intermetallic TaW2Mo2 (10-11) (No. 166), 11.2 Å thick film by r²SCAN -> nearest-neighbor distance averaged over all atoms 2.633 Å, vertical distance between the film's topmost and bottommost nuclei 10.13 Å, minimum interatomic distance 2.553 Å
NaCoNi2O6 (C2/m), (010) surface, 12.5 Å film by r²SCAN+rVV10 -> magnetic moment 0.13 Bohr magnetons per atom
Ti5Ge2Bi (No. 69), Ge-site As, 1-in-8 replacement by LDA (remark: doubtful: it includes the strain energy of another functional's geometry) -> substitution energy E_sub -0.85 eV
InAl3As3Sb (010) (No. 8), 8.3 Å thick film by GGA-PBEsol -> conduction band minimum below the vacuum level 4.20 eV
MnFe3PtPd (Pmm2), (110) surface, 4.3 Å film by PBEsol+DMFT -> calculated band gap 0.00 eV
wolframite-type MgWO4 (P2/c), Y substituting for Mg, 1 in 4 by HSE -> calculated widest DOS gap near the Fermi level E_F 3.656 eV, calculated energy gap between occupied and unoccupied states 1.249 eV, net spin magnetization integrated over the cell 1 μ_B [experimental value: undoped MgWO4 (wolframite, monoclinic, P2/c): band gap = 4.06 eV]
intermetallic Zr3Pd2Al (110) (No. 123), 8.5 Å thick film by r²SCAN -> WF 3.84 eV
Zn4S2SeTe (Pmm2) by HSE -> calculated widest DOS gap near the Fermi level E_F 1.975 eV, calculated energy gap between occupied and unoccupied states 1.975 eV
Ag2GeS3 (Cc), Hg substituting for Ag (site 1 of 2), 1 in 12 by HSE -> calculated widest DOS gap near the Fermi level E_F 1.119 eV, calculated energy gap between occupied and unoccupied states 0.000 eV [experimental value: Ag2GeS3 (Cmc21): optical gap = 2.04 eV (extrapolated as for an indirect gap, at an unstated temperature, by diffuse reflectance, on a polycrystalline sample)]
intermetallic BaGa4 (100) (No. 139), 6.8 Å thick film by r²SCAN+SOC -> surface energy 0.77 J/m²
NiPSe3 (C2/m), sheet, 2 layers by HSE (remark: not the ground state) -> calculated band gap 1.64 eV [experimental value: bulk NiPSe3 (C2/m): optical gap = 1.2 eV]
AuGaS2 (Cc), (010) surface, 8.4 Å film by HISS -> calculated band gap 3.06 eV